Simulation summary

Q: What does revPBE give for LiI (Fm-3m)?
A: The cell parameter a is 6.127 Å.
Measurements on LiI (Fm-3m) find a = 6 Å (rock salt, X-ray diffraction).

Task: estimate the PBE0 result for 3R-copper indium oxide.
Answer: computed VBM–CBM gap 2.4 eV

Q: What does r2SCAN+D3 give for niobium triselenide (NbSe3) (P21/m)?
A: The aggregate shear modulus is 27.7 GPa, the tensile modulus (isotropic) is 69.2 GPa, the aggregate Poisson's ratio is 0.249, the elastic stiffness c11 is 58.5 GPa, the elastic stiffness c12 is 18.4 GPa and the elastic stiffness c13 is 26.1 GPa.
When it is measured, the Young's modulus is 250 GPa (298 K, along chain axis, vibrating reed).

Q: What does r2SCAN+D4 give for α-CsCl (Pm-3m) (remark: without LO-TO splitting)?
A: The top zone-centre optical mode is 98 cm^-1.
Measurements on CsCl (Pm-3m) find a highest zone-centre phonon of 101 cm⁻¹ (film, far-infrared transmission).

Q: What does DD-r2SCANH give for Ba2SmInSe5 (Cmc21) (cell and ions relaxed in r2SCAN+rVV10) (remark: 4f levels left out)?
A: The computed minimum vertical gap between the valence and conduction bands is 2.39 eV.

Q: What does GGA-PBEsol give for europium oxysulfate (Eu2O2(SO4)) (C2/c)?
A: The mean atomic volume is 12 A^3/atom.
When it is measured, the volume is 12.36 Å³/atom (diffraction).

Task: estimate the HSE06+D3, Reuss's bound, as under hydrostatic pressure result for brucite magnesium dihydroxide (P-3m1).
Answer: K0 55 GPa
As measured, it has a bulk modulus of 42 GPa (brucite).

Q: What does HSE give for thulium sesquisulfide (Tm2S3) (Ia-3)?
A: The cell parameter a is 12.499 Å.
Experiment gives it a = 12.449 Å (θ, Mn2O3 type).

Task: estimate the vdW-DF-cx result for titanium(III) oxychloride (TiOCl) (Pmmn).
Answer: E_form -2.5 eV atom⁻¹
When it is measured, the formation enthalpy is -184.2 kcal/mol (298 K).

Q: What does G₀W₀@r2SCAN, plus r2SCAN's shift by spin-orbit coupling give for KY(TeO3)2 (Pnma) (r2SCAN-optimized structure)?
A: The computed VBM–CBM gap is 5.3 eV.

Q: What does MS2 give for Lu5Ge3 (P63/mcm)?
A: The E_form is -0.8 eV atom⁻¹.
In experiments on it, the formation enthalpy is -745 kJ/mol (give or take 0.023, at 298 K).

Task: estimate the r2SCAN0 result for TlSe-type thallium monosulfide.
Answer: computed minimum vertical gap between the valence and conduction bands 2.47 eV
Experimentally, TlS (TlS II, α-NaFeO2 type, R-3m) has an optical gap of 1.0 eV (298 K, metastable high-pressure phase, measured at ambient pressure; approximate, ±0.1 eV, optical absorption).

Task: estimate the LC-ωPBE result for orthorhombic SZO (Pnma) (r2SCAN-optimized structure).
Answer: computed VBM–CBM gap 10.9 eV

Q: What does LAK give for RbBa2P5O15 (Pc) (r2SCAN-optimized structure)?
A: The computed VBM–CBM gap is 5.8 eV.

Task: estimate the BLYP result for LiH (Fm-3m).
Answer: K0 35 GPa
In the lab, it shows a bulk modulus of 34.24 GPa (B1 (NaCl type)).

Task: estimate the optB88-vdW result for rhodium triantimonide (RhSb3) (Im-3).
Answer: computed VBM–CBM gap 0.0 eV

Task: estimate the rVV10 result for orthorhombic divanadium carbide.
Answer: cell parameter a 4.559 Å, cell length b 5.775 Å and c 5.049 Å
Measurements on it find a = 4.567, b = 5.744, c = 5.026 Å (diffraction, on the paper's own axes).

Task: estimate the BLYP result for Co3O4 (Fd-3m) (remark: the highest of several).
Answer: νLO(Γ) 572 cm^-1

Q: What does vdW-DF3-opt2 give for potassium magnesium carbonate (K2Mg(CO3)2) (R-3m)?
A: The mean atomic volume is 12 A^3/atom.

Q: What does r²SCAN give for Sr2CuO2Cl2 (I4/mmm)?
A: The cell parameter a is 3.959 Å and the c is 15.792 Å.
Measurements on Sr2CuO2Cl2 (I4/mmm) find a = 3.972, c = 15.613 Å (K2NiF4-type body-centred tetragonal, 300 K, neutron diffraction).

Task: estimate the HSE06+D3 result for orthorhombic palladium disulfide.
Answer: mean atomic volume 18 A^3/atom
Experimentally, PdS2 (Pbca) has a volume of 18.99 Å³/atom (diffraction).

Task: estimate the rev-vdW-DF2 result for B2 cesium auride.
Answer: mean atomic volume 38 A^3/atom
Experiment gives CsAu (Pm-3m) a volume of 38.60 Å³/atom (293 K, diffraction).

Task: estimate the r²SCAN result for rock-salt EuTe (Fm-3m).
Answer: νTO(Γ) 110 cm^-1
In experiments on it, the zone-centre TO phonon is 111.7 cm⁻¹ (2 K, IR measurements).

Task: estimate the HSE result for chalcopyrite cadmium germanium arsenide (I-42d).
Answer: elastic stiffness c33 83.7 GPa, elastic stiffness c44 43.5 GPa and elastic stiffness c66 40.9 GPa
As measured, CdGeAs2 (I-42d) has a C33 of 86.6 GPa (single crystal), a C44 of 43.2 GPa (single crystal) and a C66 of 40.8 GPa (tetragonal, single crystal, 298 K).

Q: What does r2SCAN+rVV10 give for MnIrSn (F-43m) (remark: in its own antiferromagnetic order)?
A: The net magnetization is 0.0 μB per atom.

Q: What does HSE give for zinc-blende beryllium selenide?
A: The computed minimum vertical gap between the valence and conduction bands is 5.43 eV.
Measurements on it find a smallest direct gap of 5.5 eV (zincblende, direct gap at zone centre).

Q: What does r2SCAN0 give for ErPdBi (F-43m)?
A: The mean atomic volume is 24 A^3/atom.

Q: What does B3LYP give for Na2Ti6O13 (C2/m) (on the r2SCAN structure)?
A: The computed VBM–CBM gap is 4.9 eV.
Experiment gives it a band gap of 3.5 eV (powder).

Q: What does revTPSS give for pyrochlore KOs2O6?
A: The vL is 6.07 km s⁻¹, the transverse acoustic velocity is 3.53 km s⁻¹ and the ΘD is 476 K.
Measurements on it find a Debye temperature of 280 K (β-pyrochlore).

Task: estimate the SCAN result for monazite-type lanthanum vanadate (remark: without LO-TO splitting).
Answer: top zone-centre optical mode 902 cm^-1
In experiments on it, the highest zone-centre phonon is 882 cm⁻¹ (single crystal, polarized Raman).

Task: estimate the r2SCAN+D4 result for mercury(I) sulfate (Hg2SO4) (P2/c).
Answer: mean atomic volume 17 A^3/atom
Measurements on it find a volume of 16.61 Å³/atom (diffraction).

Q: What does PBEsol, harmonic, on the crystal relaxed again in that give for stibnite (antimony sulfide)?
A: The NAC-corrected ω_max at Γ is 324 cm^-1.